Calculated properties

AM05 gives ZnSiN2 (space group P3m1) (+2.4% biaxial strain in the (0001) plane) a cell volume per atom of 10.8 A^3/atom.
PBE gives GeO6SiSn (space group P2) a cell volume per atom of 17.8 A^3/atom.
r2SCAN gives PbPt6Sb (space group P4/mmm) a cell volume per atom of 16.9 A^3/atom.
PBEsol predicts that GaVS4 (space group Cmmm) (at 3 GPa) has a cell volume per atom of 17.7 A^3/atom.
r²SCAN+rVV10 predicts that CaB6 (calcium hexaboride) (space group Pm-3m) ((110)-plane biaxial strain: +1.6%) has a cell volume per atom of 10.3 A^3/atom. In experiments on unstrained CaB6 (Pm-3m), the volume is 10.21 Å³/atom (diffraction).
PBEsol predicts that cubic lead zirconium oxide (space group Pm-3m) has a cell volume per atom of 14.2 A^3/atom. When PbZrO3 (Pbam) is measured, the volume is 14.25 Å³/atom (300 K, diffraction).
LDA gives Al2HfO6Sr (space group R32) a cell volume per atom of 9.9 A^3/atom.
PBEsol gives TaNbCo4 (space group R-3m) (+1.5% biaxial strain in the (0001) plane) a cell volume per atom of 12.4 A^3/atom.
CHGNet 0.3.0 (machine-learned potential) predicts that ordered W0.75Mo0.25O3 (space group Pmmm) (uniaxial [100] strain of +1%) has a cell volume per atom of 14.5 A^3/atom.
PBEsol predicts that V2Al5 (space group P4/mbm) (+0.5% uniaxial strain along [100]) has a cell volume per atom of 15.5 A^3/atom.
PBE+D3 predicts that BaBiFS2 (space group P4/nmm) has a cell volume per atom of 24.9 A^3/atom.
r²SCAN+rVV10 gives PtSe8Sn3 (space group P-3m1) a cell volume per atom of 25.1 A^3/atom.
PBEsol predicts that CHf3N2 (space group P2/m) has a cell volume per atom of 11.6 A^3/atom.
SevenNet-l3i5 (machine-learned potential) predicts that HfO5Se (space group Pnma) has a cell volume per atom of 17.6 A^3/atom.
PBEsol gives GaInO3 (space group R-3) (uniaxial [0001] strain of +1.6%) a cell volume per atom of 11.2 A^3/atom. Experimentally, unstrained GaInO3 (P63/mmc) has a volume of 11.42 Å³/atom (diffraction).
rigid-ion Morse (force field) gives SnGe2SiO8 (space group Cmm2) a cell volume per atom of 9.7 A^3/atom.
PBE gives ordered Ga0.4Al0.6As (space group I-4m2) ((001)-plane biaxial strain: -0.8%) a cell volume per atom of 23.4 A^3/atom.
r2SCAN gives B2HfV (space group Pmn2_1) a cell volume per atom of 10.9 A^3/atom.
PBEsol predicts that NaLi2F3 (space group Immm) (at 6 GPa) has a cell volume per atom of 8.9 A^3/atom.
rigid-ion Morse (force field) predicts that Mg2O3Zn (space group Immm) has a cell volume per atom of 9.4 A^3/atom.
MACE-MPA-0 (machine-learned potential) gives AsCa3Li3PSb (space group P-6) a cell volume per atom of 21.9 A^3/atom.
PBEsol predicts that CGe3Ru4 (space group R3) has a cell volume per atom of 13.4 A^3/atom.
r²SCAN+rVV10 gives AlBiO3 (space group R-3c) (at 2.5 GPa) a cell volume per atom of 10.5 A^3/atom.
PBE gives BaTaO3 (space group Pm-3m) a cell volume per atom of 14.1 A^3/atom.